First-principles data

formula  symmetry  system  experiment  theory  remark  result
CsCl-type rhodium aluminide  -  -  density 8.1 g/cm³ (X-ray), a = 2.986 Å (CsCl type)  PBE  -  crystal density 7.983 g/cm³; mean nearest-neighbour (NN) spacing 2.599 angstrom; lattice constant a 3.001 angstrom; ⟨d⟩ from the Rh site to its 8 NNs 2.599 angstrom
MoZr2Se6  C2/m  -  -  rVV10  not the ground state  crystal density 5.725 g/cm³; mean nearest-neighbour (NN) spacing 2.664 angstrom; lattice constant a 19.16 angstrom; b 3.682 angstrom; unit-cell edge length c 6.186 angstrom; cell angle beta (conventional cell) 90.15 degrees
Ba2ZrSnO6  P4/mmm, No. 123  P4/mmm chemical order, 67% hetero-pairs  -  PBE  -  crystal density 6.519 g/cm³; mean nearest-neighbour (NN) spacing 2.268 angstrom
In2TeO  Ima2, No. 46  -  -  r2SCAN  -  crystal density 5.155 g/cm³; mean nearest-neighbour (NN) spacing 2.394 angstrom; lattice constant a 6.243 angstrom; b 9.525 angstrom; unit-cell edge length c 8.088 angstrom; ⟨d⟩ from the O site to its 2 NNs 2.117 angstrom
Al3PAsSb  Cm, No. 8  -  -  PBE  -  crystal density 3.458 g/cm³; mean nearest-neighbour (NN) spacing 2.462 angstrom; lattice constant a 21.37 angstrom; b 4.117 angstrom; unit-cell edge length c 7.141 angstrom; cell angle beta (conventional cell) 109.4 degrees
Rb2Pd3Te4  Fddd, No. 70  -  -  PBEsol  -  crystal density 6.081 g/cm³; mean nearest-neighbour (NN) spacing 2.872 angstrom; lattice constant a 6.774 angstrom; b 11.67 angstrom; unit-cell edge length c 27.64 angstrom; ⟨d⟩ from the Te site to its 3 NNs 2.616 angstrom
vanadium mononitride  F-43m, No. 216  -  VN (B1 rock-salt, Fm-3m): density 6.102 g/cm³ (calculated from X-ray lattice constant)  LDA  -  crystal density 5.240 g/cm³; mean nearest-neighbour (NN) spacing 1.884 angstrom; lattice constant a 4.350 angstrom; ⟨d⟩ from the V site to its 4 NNs 1.884 angstrom
WCr3O12  Pm  -  -  rev-vdW-DF2  -  crystal density 4.599 g/cm³; mean nearest-neighbour (NN) spacing 1.687 angstrom; lattice constant a 4.041 angstrom; b 3.522 angstrom; unit-cell edge length c 13.49 angstrom; cell angle beta (conventional cell) 90.24 degrees
Li2KInF6  Fm-3m  -  -  r2SCAN  -  crystal density 2.582 g/cm³; mean nearest-neighbour (NN) spacing 2.323 angstrom; lattice constant a 8.983 angstrom; ⟨d⟩ from the Li site to its 12 NNs 3.181 angstrom
InGaSe2  I222, No. 23  -  -  PBE  -  crystal density 5.319 g/cm³; mean nearest-neighbour (NN) spacing 2.699 angstrom; lattice constant a 6.618 angstrom; b 7.994 angstrom; unit-cell edge length c 8.083 angstrom; ⟨d⟩ from the Se site to its 2 NNs 2.554 angstrom
CaSrRu2O6  Imm2, No. 44  -  -  PBEsol  -  crystal density 6.084 g/cm³; mean nearest-neighbour (NN) spacing 2.052 angstrom; lattice constant a 5.459 angstrom; b 7.695 angstrom; unit-cell edge length c 5.533 angstrom; ⟨d⟩ from the Ca site to its 12 NNs 2.750 angstrom
divanadium carbide  P-3m1, No. 164  -  density 5.75 g/cm³ (Mo2C type, x-ray), a = 2.9, c = 4.587 Å (Mo2C type)  PBEsol  -  crystal density 5.954 g/cm³; mean nearest-neighbour (NN) spacing 2.006 angstrom; lattice constant a 2.861 angstrom; unit-cell edge length c 4.480 angstrom; ⟨d⟩ from the V site to its 3 NNs 2.006 angstrom
Ge2SbBiS5  P3m1, No. 156  -  -  rev-vdW-DF2  -  crystal density 5.130 g/cm³; mean nearest-neighbour (NN) spacing 2.710 angstrom; lattice constant a 3.909 angstrom; unit-cell edge length c 15.57 angstrom; ⟨d⟩ from the Bi site to its 6 NNs 2.846 angstrom
MgSc2SiO6  P-6m2  -  -  PBE  -  crystal density 3.595 g/cm³; mean nearest-neighbour (NN) spacing 1.890 angstrom; lattice constant a 3.358 angstrom; unit-cell edge length c 11.27 angstrom; ⟨d⟩ from the Sc site to its 3 NNs 2.032 angstrom
MgAl2ZrO6  P4/mmm  -  -  PBEsol  -  crystal density 4.625 g/cm³; mean nearest-neighbour (NN) spacing 1.954 angstrom; lattice constant a 3.604 angstrom; unit-cell edge length c 7.337 angstrom; ⟨d⟩ from the Mg site to its 12 NNs 2.660 angstrom
indium(III) nitride  F-43m, No. 216  -  density 6.97 g/cm³ (cubic, X-ray), a = 4.98 Å (3C, 298 K)  PBEsol  -  crystal density 6.929 g/cm³; mean nearest-neighbour (NN) spacing 2.156 angstrom; lattice constant a 4.980 angstrom; d_min(In–any atom) 2.156 angstrom
Li4Co4PAs3  Amm2, No. 38  -  -  PBEsol  -  crystal density 5.329 g/cm³; mean nearest-neighbour (NN) spacing 2.379 angstrom; lattice constant a 3.664 angstrom; b 7.336 angstrom; unit-cell edge length c 12.04 angstrom; ⟨d⟩ from the Co site to its 4 NNs 2.287 angstrom
niobium subcarbide  P-3m1, No. 164  -  density 7.85 g/cm³ (Mo2C type, x-ray), a = 3.122, c = 4.964 Å (Mo2C type)  PBEsol  -  crystal density 7.939 g/cm³; mean nearest-neighbour (NN) spacing 2.180 angstrom; lattice constant a 3.108 angstrom; unit-cell edge length c 4.946 angstrom; ⟨d⟩ from the Nb site to its 3 NNs 2.180 angstrom
cubic boron phosphide  -  -  density 2.9 g/cm³ (sphalerite, low-temperature form), a = 4.538 Å  PBE  -  crystal density 2.944 g/cm³; mean nearest-neighbour (NN) spacing 1.971 angstrom; lattice constant a 4.551 angstrom; ⟨d⟩ from the B site to its 4 NNs 1.971 angstrom
Sr2AuCrO4  P4/mmm, No. 123  -  -  PBEsol  not the ground state  crystal density 7.132 g/cm³; mean nearest-neighbour (NN) spacing 2.203 angstrom; lattice constant a 4.107 angstrom; unit-cell edge length c 6.740 angstrom; ⟨d⟩ from the Au site to its 4 NNs 2.053 angstrom
Ge2ZnO3  C2/m, No. 12  -  -  r2SCAN  -  crystal density 5.250 g/cm³; mean nearest-neighbour (NN) spacing 1.993 angstrom; lattice constant a 8.750 angstrom; b 5.131 angstrom; unit-cell edge length c 7.897 angstrom; cell angle beta (conventional cell) 112.6 degrees
L12 VPd3  -  -  -  PBEsol  -  crystal density 10.88 g/cm³; mean nearest-neighbour (NN) spacing 2.713 angstrom; lattice constant a 3.837 angstrom; ⟨d⟩ from the Pd site to its 12 NNs 2.713 angstrom
AuTa  P4/mmm, No. 123  -  -  PBEsol  -  crystal density 18.48 g/cm³; mean nearest-neighbour (NN) spacing 2.880 angstrom; lattice constant a 2.880 angstrom; unit-cell edge length c 4.094 angstrom; ⟨d⟩ from the Ta site to its 12 NNs 2.885 angstrom
W2CrO9  Cmmm, No. 65  -  -  PBE  -  crystal density 5.333 g/cm³; mean nearest-neighbour (NN) spacing 1.866 angstrom; lattice constant a 7.435 angstrom; b 12.45 angstrom; unit-cell edge length c 3.791 angstrom; ⟨d⟩ from the Cr site to its 6 NNs 1.840 angstrom
diantimony trioxide  P-42_1c, No. 114  -  Sb2O3 (phase not stated): density 5.75 g/cm³ (pigment, from specific gravity)  PBEsol  -  crystal density 6.375 g/cm³; unit-cell edge length c 5.390 angstrom
WVO4  Cmmm, No. 65  -  -  PBE  -  crystal density 7.613 g/cm³; mean nearest-neighbour (NN) spacing 1.967 angstrom; lattice constant a 6.645 angstrom; b 6.855 angstrom; unit-cell edge length c 2.862 angstrom; ⟨d⟩ from the W site to its 6 NNs 1.997 angstrom
CdZrBi2  R-3m, No. 166  -  -  PBEsol  -  crystal density 9.478 g/cm³; mean nearest-neighbour (NN) spacing 3.196 angstrom; lattice constant a 3.315 angstrom; unit-cell edge length c 34.33 angstrom; ⟨d⟩ from the Zr site to its 6 NNs 3.157 angstrom
Ga4N3As  R3m, No. 160  -  -  PBEsol  -  crystal density 5.997 g/cm³; mean nearest-neighbour (NN) spacing 2.007 angstrom; lattice constant a 3.325 angstrom; unit-cell edge length c 34.34 angstrom; ⟨d⟩ from the N site to its 4 NNs 1.994 angstrom
LiRhO2  R-3m  -  -  PBEsol  -  crystal density 5.061 g/cm³; mean nearest-neighbour (NN) spacing 1.835 angstrom; lattice constant a 3.148 angstrom; unit-cell edge length c 16.27 angstrom; ⟨d⟩ from the Li site to its 2 NNs 1.764 angstrom
3R-molybdenum ditelluride  -  1 GPa  MoTe2 (hexagonal, P63/mmc) at ambient pressure: density 7.7 g/cm³ (298 K)  rev-vdW-DF2  -  crystal density 7.757 g/cm³; mean nearest-neighbour (NN) spacing 2.733 angstrom; d_min(Mo–any atom) 2.732 angstrom
Sr2TiPbO6  P4/mmm, No. 123  -  -  PBEsol  -  crystal density 6.481 g/cm³; mean nearest-neighbour (NN) spacing 2.140 angstrom; lattice constant a 4.078 angstrom; unit-cell edge length c 8.109 angstrom; ⟨d⟩ from the Pb site to its 6 NNs 2.082 angstrom
α-LiAlO2  R-3m  -  density 3.4 g/cm³ (α, theoretical density), a = 2.799, c = 14.18 Å  PBE  -  crystal density 3.314 g/cm³; mean nearest-neighbour (NN) spacing 1.977 angstrom; lattice constant a 2.825 angstrom; unit-cell edge length c 14.34 angstrom; ⟨d⟩ from the Al site to its 6 NNs 1.929 angstrom